LuH3 (P-3c1): theory against experiment

### Bulk modulus
| source | value | notes |
|---|---|---|
| r²SCAN | 89.8 GPa | calculated |
| measured | 90 GPa | hexagonal (hcp metal sublattice), pressure derivative fixed at 4, equation of state fit |

### Lattice constant a
| source | value | notes |
|---|---|---|
| PBEsol | 6.042 Å | calculated |
| r²SCAN | 6.1 Å | calculated |
| measured | 6.182 Å | hexagonal (hcp-LuH3), powder, X-ray diffraction refinement |
| measured | 6.173 Å | trigonal, 300 K, powder XRD |

### Density
| source | value | notes |
|---|---|---|
| r²SCAN | 8.61 g/cm³ | calculated |
| HSE06 | 8.48 g/cm³ | calculated |
| measured | 8.36 g/cm³ | hexagonal |